When nordenskiöldine (CaB2SnO6) (pressure: 3 GPa) is calculated with optB88-vdW, the CBM effective mass is 0.74 m_e.
We ran GGA-PBEsol on ordered Na0.5Li0.5S [#194] (ε_[1-100] = -1.6%, uniaxial) and found that its CBM effective mass is 0.36 m_e.
When CrNbCN [#123] (keeping the TiNbCN lattice) is calculated with GGA-PBE, the D(E) averaged from about 0.2 eV below to about 0.2 eV above E_F is 0.371 states/eV per atom, the mean Fermi velocity ⟨v_F⟩ is 5.163 10⁵ m/s, the spin polarization ratio near the Fermi energy is 3.68 %, the largest atomic spin magnetic moment is 2.308 μB, the isotropically averaged Drude plasma energy is 5.411 eV and the ab-plane unscreened plasma frequency is 5.449 eV.
We ran SevenNet-l3i5 (machine-learned potential) on SnSi3C2Ge2 [Pm] (remark: doubtful: it relaxed to a cell whose proportions differ from the given one's by over 8%) and found that its average volume per atom is 16.9 Å³ per atom.
When Au3Ag3Sn2 [Pm] is calculated with PET-OMat-S (machine-learned potential) (remark: without LO-TO splitting), the maximum zone-center phonon frequency (no LO-TO splitting) is 136 cm⁻¹.
When ordered W0.5Mo0.5Si2 [#65] ((100) biaxial strain, ε_∥ = +3%, ε_⊥ = 0) is calculated with PET-OMAD-S (machine-learned potential), the strain energy is 38.17 meV atom⁻¹ and the mean in-plane stress (negative in compression) is 14.18 GPa.
When Sr2MgB2O6 [#12] is calculated with WC, the E_f is -2.96 eV per atom.
When ordered Rb0.5K0.5H [#123] is calculated with GGA-PBE, the compression modulus is 13 GPa.
When SnO2 [#5] ((001)-plane biaxial strain: +1%) is calculated with GGA-PBEsol, the a is 8.784 Å, the cell parameter along the b axis is 14.27 Å, the c-axis length is 5.705 Å, the density is 3.071 g/cm^3, the mean nearest-neighbor separation is 1.949 Å and the d_min(O–first shell) is 1.939 Å. In the lab, unstrained SnO2 (cassiterite, P42/mnm) shows a density of 7 g/cm³ (synthetic).
When LuNbO4 [#4] is calculated with GGA-PBEsol (remark: doubtful), the E_f is -3.15 eV per atom.
We ran r²SCAN on Na3AsS4 [I-43m] and found that its density is 2.607 g/cm^3, its mean nearest-neighbor separation is 2.439 Å, its a is 7.025 Å and its mean As-site bond distance (CN = 4) is 2.179 Å.
We ran GGA-PBEsol on Li4TeSeO8 [#38] ((001) biaxial strain, ε_∥ = +3%, ε_⊥ = 0) and found that its mean nearest-neighbor separation is 1.826 Å, its d_min(Se–first shell) is 1.669 Å and its longest Se bond length in the first coordination shell is 1.680 Å.
We ran mBJ on MgCr2O4 [#141] ((001)-plane biaxial strain: +3%) and found that its magnetization M is 0.00 Bohr magnetons per atom.
We ran GGA-PBEsol on ordered PbS0.5Se0.5 [#166] and found that its theoretical energy gap is 0.17 eV. When PbS0.5Se0.5 (alloy, Fm-3m) is measured, the band gap is 0.33 eV (300 K).
When GeSi5 [#44] (pressure: 2 GPa) is calculated with PET-OMat-S (machine-learned potential) (remark: without LO-TO splitting), the maximum zone-center phonon frequency (no LO-TO splitting) is 508 cm⁻¹.
When CuAu-type In0.5Ga0.5P is calculated with GFN1-xTB (tight binding), the compression modulus is 72 GPa.